DFT results

Within PET-OMat-S (machine-learned potential), rock-salt zinc(II) sulfide (-1.6% biaxial strain in the (001) plane) is found to have a volume per atom of 16.3 A^3/atom. When unstrained ZnS (4-layer polytype, P63mc) is measured, the volume is 19.81 Å³/atom (diffraction).
Within GGA-PBEsol, Cd₅ZnS₂Te₄ (#8) is found to have an enthalpy of formation of -0.44 eV atom⁻¹.
Within GGA-PBEsol, TiNbSi₂As₂ (#99) is found to have a bulk modulus B of 152 GPa.
Within HSE, CuAu-ordered copper indium sulfide (-0.8% biaxial strain in the (001) plane) is found to have a calculated band gap of 1.27 eV. In experiments on unstrained CuInS2 (I-42d), the band gap is 1.53 eV (bulk).
MnNiAl₂ (#123) was studied in r²SCAN, where its DOS within ~0.2 eV of EF equals 0.450 states/eV per atom, its Fermi velocity averaged over the Fermi surface equals 5.051 10⁵ m/s, its spin polarization near EF equals 6.97 % and its largest single-site spin moment (m_max) equals 3.078 Bohr magnetons.
MnP-type molybdenum monoarsenide (+0.75% uniaxial strain along [010]) was studied in vdW-DF3-opt1, where its calculated band gap equals 0.00 eV.
Within r²SCAN, CeIr3B (Pm-3m) is found to have a magnetic moment of 0.04 μB/atom.
SrAu₂ (#191) (on the lattice of BaAu2) was studied in GGA-PBEsol, where its bulk modulus B equals 40 GPa.
Within rev-vdW-DF2, W2Re2S5Te3 (P3m1) (+1% biaxial strain in the (0001) plane) is found to have a volume per atom of 20.3 A^3/atom.
Within HSE06+D3, ZrP2O6H2 (P-3m1) (-1.6% biaxial strain in the (0001) plane) is found to have a volume per atom of 12.8 A^3/atom. When unstrained ZrP2O6H2 (P-3m1) is measured, the volume is 12.89 Å³/atom (diffraction).
Within PET-OMAD-S (machine-learned potential), Ge3SnSe2Te2 (P4/mmm) is found to have a volume per atom of 25.2 A^3/atom.
Within r²SCANh, YScIn₂N₄ (#119) is found to have a calculated Eg^dir of 2.412 eV and a median photon energy hν for optical transitions of 6.260 eV.
Within r²SCAN, CuRuNb₂ (#123) (remark: doubtful) is found to have a lattice parameter c of 17.44 Å.
LiBSe₂ (#122) was studied in GGA-PBEsol (remark: doubtful), where its avg. NN distance at the Li site (4 neighbors) equals 2.534 Å.
VN₂S₆ (#146) was studied in LDA (remark: doubtful: it includes the strain energy of another functional's geometry), where its enthalpy of formation equals -0.06 eV atom⁻¹.
Within rVV10, C₉H₉ClO₃ (#4) (at 2 GPa) is found to have a volume per atom of 8.9 A^3/atom. In experiments on C9H9ClO3 (P21) at ambient pressure, the volume is 10.29 Å³/atom (122 K, diffraction).
Within r²SCAN, Ba4Zr3O10 (I4/mmm) is found to have a volume per atom of 15.7 A^3/atom.
Within LDA, GaBP₂ (#156) (-1.6% biaxial strain in the (11-20) plane) is found to have a volume per atom of 15.2 A^3/atom.
Within GGA-PBEsol, ordered Sn₀.₅Ge₀.₅Se (#74) is found to have an enthalpy of formation of -0.33 eV atom⁻¹.
ε-Cu3Sn (Pmmn) (+1.2% shear strain between [100] and [010]) was studied in MS-B86bl, where its DOS within ~0.2 eV of EF equals 0.267 states/eV per atom.
NaHg₂GaS₄ (#121) (+1.5% biaxial strain in the (001) plane) was studied in GGA-PBEsol, where its hole effective mass mh* harmonically averaged over directions equals 0.305 m_e, its elastic strain energy equals 1.241 meV/atom and its average in-plane stress (tensile positive) equals 0.552 GPa.
Within rMS-RPBEl, SrFe₂HfO₆ (#187) is found to have a DOS within ~0.2 eV of EF of 0.425 states/eV per atom, a spin polarization near EF of -79.31 % and a largest single-site spin moment (m_max) of 4.038 Bohr magnetons.
LaIrSbO6 (P312) was studied in r²SCAN, where its volume per atom equals 14.0 A^3/atom.
Within LDA, AgGe₂P₃ (#44) is found to have a Debye temperature from elastic constants of 351.2 K.
Within r²SCAN, Fe₃As (#223) is found to have a DOS within ~0.2 eV of EF of 0.562 states/eV per atom, a spin polarization near EF of -33.76 % and a largest single-site spin moment (m_max) of 2.765 Bohr magnetons.
Within HSE, YPdAl₅ (#123) (+1% uniaxial strain along [100], other dimensions held) is found to have a calculated band gap of 0.00 eV.
Within SCAN, wolframite-type manganese molybdate (#13) (-2.25% biaxial strain in the (001) plane) is found to have a magnetic moment of 0.83 μB/atom.
Within HSE06+D3, tetrafluoromethane phase II (at 1 GPa) (remark: doubtful: the pseudopotential, basis or grid may have caused an error) is found to have an a-axis lattice constant of 8.275 Å, a b-axis lattice constant of 4.136 Å, a lattice parameter c of 8.040 Å, a calculated density of 2.430 g cm⁻³ and a ΔV/V of -8.987 %. Experimentally, CF4 (C2/c) has a = 8.435, b = 4.32, c = 8.48 Å (diffraction, on the paper's own axes).
Hf₂Co₆C (#225) (no spin) was studied in GGA-PBEsol, where its a-axis lattice constant equals 7.391 Å, its calculated density equals 11.89 g cm⁻³ and its mean nearest-neighbour distance equals 2.048 Å.
Within r²SCAN, Mn₃B₄ (#71) (at 8 GPa) is found to have a longest Mn bond length in the first coordination shell of 2.338 Å and a ΔV/V of -3.205 %.
BaSrSTe (R3m) was studied in GGA-PBEsol, where its c13 equals 29.47 GPa, its c33 equals 63.58 GPa, its c44 equals 32.58 GPa, its ν (Hill average) equals 0.257, its longitudinal wave speed cL in a polycrystal equals 3.887 km/s and its polycrystalline transverse sound velocity equals 2.224 km/s.
In₂Al₄N₃P₃ (#156) (on the lattice of In2Al4N3As3) was studied in N12, where its DOS within ~0.4 eV of EF equals 0.053 states/eV per atom.